Calculated properties

We ran r²SCAN on Cs2NaIrCl6 (Fm-3m) (+0.8% uniaxial strain along [110]) and found that its ρ is 4.184 g/cm3, its average nearest-neighbor distance ⟨dNN⟩ is 2.666 Å, its shortest Cs–neighbor distance in the first coordination shell is 3.644 Å, its maximum first-shell bond length around cesium is 3.681 Å and its mean transverse strain ε_trans is -0.208 %.
When trigonal CoNiCuSn2 (P3m1) is calculated with PET-OMat-S (machine-learned potential), the elastic constant C44 is 45.73 GPa, the Voigt-Reuss-Hill Poisson ratio ν_VRH is 0.323, the aggregate compressional wave velocity VP is 4.637 km s⁻¹, the speed of sound (shear waves, polycrystal) is 2.369 km s⁻¹ and the Debye temperature from elastic constants is 313.3 K.
We ran vdW-DF2 on monoclinic ordered BaPdSi1.5Ge1.5 (C2) and found that its near-Fermi-level density of states (DOS, window half-width ≈ 0.4 eV) is 0.420 states/eV per atom and its excess enthalpy over a mechanical mixture of I4mm BaPdSi3 and I4mm BaPdGe3 is 8.914 meV per atom.
We ran MACE-MPA-0 (machine-learned potential) on cubic ZrFeRhGa (F-43m) (ε_biax = +1.5% in the (001) plane, all other strains zero) and found that its total energy per atom referenced to zero strain is 6.931 meV per atom and its average in-plane normal stress (+ tensile, − compressive) is 4.678 GPa.
When tetragonal LaPdHgGa2 (I-4m2) is calculated with GGA-PBEsol (remark: without LO-TO splitting), the highest phonon wavenumber at q = 0 (without LO–TO splitting) is 227 cm-1.
We ran HSE on orthorhombic Cu2HgGeSe2Te2 (Fmm2) (+0.8% (010) biaxial strain) and found that its mean atomic volume is 26.4 A^3/atom.
We ran PET-OMAD-S (machine-learned potential) on rhombohedral ordered Mg0.4Hg0.2Zn0.4Te (R3m) ([0001]–[11-20] shear strain: +4.5%) and found that its total energy per atom referenced to zero strain is 2.247 meV per atom and its shear stress is 0.523 GPa.
As measured, NiP (Pbca) has a volume of 12.72 Å³/atom (diffraction). When orthorhombic nickel monophosphide (Cmcm) is calculated with r²SCAN, the mean atomic volume is 12.1 A^3/atom.
When trigonal TlGaAlP3 (P3m1) is calculated with r2SCAN+D3(BJ), the mean atomic volume is 22.3 A^3/atom.
We ran optB88-vdW on monoclinic ordered Sn0.25Ge0.75S0.25Te0.75 (Pm) and found that its lowest zone-center optical phonon frequency (negative if imaginary) is 50.93 cm-1.
When monoclinic MgY2F8 (C2/m) (+1.5% [010] uniaxial strain) is calculated with r2SCAN+D3(BJ)-ATM, the lowest zone-center optical phonon frequency (negative if imaginary) is 115.2 cm-1, the one-third of the trace of the high-frequency dielectric tensor is 2.255 and the long-wavelength index of refraction (isotropic average) is 1.502.
We ran r²SCAN on orthorhombic ordered Hg0.5Cd0.5S0.5Se0.5 (Pmm2) and found that its compression modulus is 55 GPa.
When IrNiSi4 (R-3m) is calculated with r²SCAN, the lattice parameter a is 3.911 Å, the cell parameter along the c axis is 19.25 Å, the ρ is 7.097 g/cm3 and the average nearest-neighbor distance ⟨dNN⟩ is 2.362 Å.
In experiments on unstrained Hf3N4 (cubic (c-Hf3N4), I-43d), the density is 13.06 g/cm³. When monoclinic hafnium(IV) nitride (C2/m) (-2.25% (001) biaxial strain) is calculated with r²SCAN, the lattice parameter a is 10.34 Å, the b lattice parameter is 3.129 Å, the cell parameter along the c axis is 5.700 Å, the ρ is 11.04 g/cm3, the average nearest-neighbor distance ⟨dNN⟩ is 2.137 Å and the shortest N–neighbor distance in the first coordination shell is 2.104 Å.
We ran PET-MAD-S 1.6 (machine-learned potential) on tetragonal NbRuZn2 (P4/mmm) and found that its lowest zone-center optical phonon frequency (negative if imaginary) is 117.3 cm-1.
When tetragonal Ga2AlPSb2 (I-4m2) (fixed Ga2AlAsSb2 cell) is calculated with OFR2, the near-Fermi-level density of states (DOS, window half-width ≈ 0.2 eV) is 0.380 states/eV per atom.
When tetragonal BaNi2Pb2O7 (I4/mmm) is calculated with GGA-PBEsol (remark: not the ground state), the enthalpy of formation is -1.06 eV per atom.
When Pd4Ge (Cmmm) is calculated with PET-OMat-S (machine-learned potential) (remark: without LO-TO splitting), the highest phonon wavenumber at q = 0 (without LO–TO splitting) is 227 cm-1.
We ran r²SCAN on tetragonal TiNi5Sb (P4/mmm) and found that its electrical resistivity at 300 K is 71.9 μΩ cm.
When trigonal KRhSe2 (P-3m1) is calculated with OFR2, the enthalpy of formation is -0.80 eV per atom.
When rhombohedral Ba2LaPt3Sn3 (R32) is calculated with rev-vdW-DF2, the mean atomic volume is 27.4 A^3/atom.
When trigonal LaMnAsO6 (P312) (fixed LaMnSbO6 cell) is calculated with r²SCAN, the calculated band gap Eg is 2.26 eV.
We ran rMS-RPBEl on trigonal AlB2As3 (P3m1) and found that its calculated band gap Eg is 0.53 eV.
We ran HSE on orthorhombic W2SiC (Imm2) and found that its lowest zone-center optical phonon frequency (negative if imaginary) is 156.0 cm-1.